DFT results

- Sn₄Ge₂Se₃Te₃ in Pm, substitutional Bi on the Te site (site 1 of 3), 1 in 6: DFT (PBE) (remark: doubtful: it includes the strain energy of another functional's geometry) substitutional energy 0.97 eV
- Nb₃S₄ in P6₃/m, (0001) surface, 8.4 Å film: DFT (PBEsol) electronic DOS in a window of about ±0.2 eV centered on the Fermi energy 0.649 states/eV per atom
- Lu₂AlGaB₈ in Amm2: SCAN (remark: doubtful: it includes the strain energy of another functional's geometry) ΔHf -0.41 eV atom⁻¹
- NbVCO in R3m: r2SCAN meta-GGA cell length a 3.066 Å, c-axis length 15.34 Å
- Cd₄ZnTe₅ in R3m: optB88-vdW harmonic mean of the directional hole effective masses 0.150 mₑ
- Al2PAs in P3m1, (11-20) surface, 7.9 Å film: HSE06 hybrid DFT ionization potential (IP) 6.12 eV
- metallic rhodium, neutral N interstitial defect, 27-atom cell: DFT (PBEsol) largest displacement magnitude among host-lattice atoms 0.098 Å
- Al₇GaP₄As₄ in Pmm2, neutral P vacancy defect (next to 3 Al and 1 Ga), 32-atom cell, from the pure elements: DFT (PBEsol) (remark: doubtful: it includes the strain energy of another functional's geometry) energy of formation 4.09 eV
- HfWO₄ in Pmmm, (010) surface, 10.3 Å film: DFT (PBE) (remark: doubtful: it includes the strain energy of another functional's geometry) γ_surf 1.13 J/m²
- fcc zirconium, (001) surface, 8.9 Å film: WC WF 3.97 eV [expt.: Zr (P63/mmc): work function 4 eV (polycrystal, preferred literature value)]
- Al₂AsSb in R3m, (112̄0) surface, 4.2 Å film: PET-OMat-S (machine-learned potential) γ_surf 0.47 J/m²
- Ag₂Nb₄O₁₁ in R3c, substitutional N on the O site (site 5 of 5), 1 in 22: DFT (PBEsol) calculated largest gap near EF 1.848 eV, calculated HOMO-LUMO gap 0.186 eV [expt.: undoped Ag2Nb4O11 (R3c): band gap 3.1 eV]